DFT results

rhombohedral LiInSe2 (R-3m) / HSE06 / calculated least direct gap: 1.87 eV [measured: LiInSe2 (Pna21): band gap 2.85 eV]
CaFeO3 (Pnma) / HSE06 / calculated least direct gap: 0.83 eV
monoclinic Ag2MgZrO4 (P2/m) / HSE06 / calculated least direct gap: 3.43 eV / calculated band gap with spin-orbit coupling: 3.11 eV
rhombohedral HfTa2Si2N6 (R-3m) / r2SCAN / calculated least direct gap: 0.52 eV
LaGeSe3 (P21/c), no spin / r²SCAN+rVV10 / calculated least direct gap: 1.98 eV
cubic Zn2SiO4 (Fd-3m) / HSE06 / calculated least direct gap: 4.55 eV / density: 5.46 g/cm³ / energy above competing phases: 143 meV/atom [measured: Zn2SiO4 (willemite, R-3): band gap 5.4 eV, density 4 g/cm³ (specific gravity)]
RbAuBr3 (C2/m) / HSE06 / calculated least direct gap: 0.85 eV
monoclinic ZnAl2SnO6 (Pc) / r²SCAN+rVV10 / calculated least direct gap: 3.08 eV
rhombohedral Li2NiSc2O5 (R3m) / HSE06 / calculated least direct gap: 4.59 eV
LiCuFe3Se4 (P-43m) / HSE06 / calculated least direct gap: 2.57 eV
trigonal MnWO4(SeO3) (P-3) / HSE06+D3 / calculated least direct gap: 1.08 eV / density: 5.61 g/cm³
tetragonal NpZrO4 (I4_1/amd) / HSE06 / calculated least direct gap: 3.24 eV / density: 9.03 g/cm³ / energy above competing phases: 70 meV/atom
orthorhombic CaAgCuCl4 (Pnma) / r2SCAN / calculated least direct gap: 2.04 eV
ilmenite AgSbO3 (R-3) / HSE06 / calculated least direct gap: 1.85 eV [measured: AgSbO3 (Fd-3m): band gap 2.3 eV (powder, spectroscopic ellipsometry)]
HfTi2O5 (P21/c) / r²SCAN+U / calculated least direct gap: 1.08 eV
Ca2OSe (P4/nmm) / r2SCAN / calculated least direct gap: 2.92 eV